First-principles data

1. Sn3Ge5 [P-4m2]: DFT-r2SCAN density of states within about 0.4 eV of the Fermi level 0.057 states/eV per atom
2. tricalcium dinitride [P-3m1]: WC calculated band gap 1.8 eV [measured: Ca3N2 (α, anti-bixbyite, Ia-3): band gap 1.55 eV]
3. Zn4TeSe3 [R-3m]: PET-MAD-S 1.6+D3(BJ) (machine-learned potential) shear modulus (Hill average) 17.94 GPa, Young's modulus (Hill average) 45.42 GPa, elastic constant C11 95.42 GPa, elastic constant C12 34.21 GPa, elastic constant C13 10.88 GPa, elastic constant C33 34.45 GPa
4. TiNbSi [P-62m]: DFT-PBEsol formation energy -0.7 eV/atom
5. Ca4Mg3H14 [P31m], neutral Ca vacancy (site 2 of 2), 63-atom cell: DFT-HSE06 calculated widest gap near the Fermi level 3.911 eV, calculated gap between filled and empty levels 0.000 eV
6. Ti2ZnSn [P4/mmm], Pb_Sn, sublattice concentration 1/8: DFT-PBEsol substitution energy 0.9 eV
7. VMnIrNi [Pmmm]: DFT-r2SCAN (remark: doubtful) density of states within about 0.4 eV of the Fermi level 0.779 states/eV per atom, spin polarisation near the Fermi level -34.41 %, largest spin moment on one atom 3.413 μB
8. TiRh [Cmcm], (001) surface plane, film thickness 8.5 Å: DFT-HSE06 calculated band gap 0.0 eV [measured: bulk TiRh (phase not stated): band gap 0 eV (a metal, no gap)]
9. GeBi4Te7 [P-3m1], Ni_Bi (site 2 of 2), sublattice concentration 1/12: r²SCAN+rVV10 substitution energy 1.4 eV
10. TmPd2Sn [Fm-3m]: DFT-PBEsol lattice constant a 6.668 Å [measured: a = 6.74 Å (diffraction)]
11. Sc4GeO8 [C2/m], (100) surface plane, film thickness 10.1 Å: HISS calculated band gap 6.5 eV
12. K2HgTe2 [C2/m], (010) surface plane, film thickness 3.5 Å: DFT-HSE06 calculated smallest direct gap 2.609 eV
13. Ag5Zn2Ga4 [C2/m]: DFT-r2SCAN volume 17 Å³/atom
14. Pd2Au3Cu [C2/m]: DFT-HSE06 density of states within about 0.4 eV of the Fermi level 0.269 states/eV per atom
15. In3Te4 [R-3m], Sb_In (site 1 of 2), sublattice concentration 1/12: DFT (LDA) (remark: doubtful: it includes the strain energy of another functional's geometry) substitution energy 0.6 eV
16. LaIr2SnSb [Cmme], In_Sn, sublattice concentration 1/6: DFT-r2SCAN density of states within about 0.4 eV of the Fermi level 0.576 states/eV per atom
17. Zr2NbTe6 [C2/m], 2D sheet, 1L nanosheet: vdW-DF2 formation energy -0.6 eV/atom
18. BaNi3Ga2 [P-1], Sr_Ba, sublattice concentration 1/4: DFT-r2SCAN substitution energy 0.0 eV
19. MoRu2Co [P-6m2], (11-20) surface plane, film thickness 4.0 Å: WC density of states within about 0.2 eV of the Fermi level 1.238 states/eV per atom, spin polarisation near the Fermi level -32.78 %, largest spin moment on one atom 1.830 μB
20. Hf5Ga2Sb [Fmmm], Sn substituting for Sb, 1 in 4: PET-MAD-S 1.6 (machine-learned potential) substitution energy 0.6 eV
21. MgCoPd6 [P4/mmm]: PBEsol+SOC density of states within about 0.4 eV of the Fermi level 1.114 states/eV per atom, largest spin moment on one atom 2.014 μB, largest orbital moment on one atom, in size 0.094 μB
22. VNi2Ga [I4/mmm], (100) surface plane, film thickness 5.9 Å: PET-OMat-S (machine-learned potential) surface energy 1.8 J/m2
23. Y6Ge2SnSe3 [P-1]: DFT (LDA) density of states within about 0.4 eV of the Fermi level 0.289 states/eV per atom
24. Pd4AuZn5 [P4/mmm]: DFT-HSE06 density of states within about 0.2 eV of the Fermi level 0.207 states/eV per atom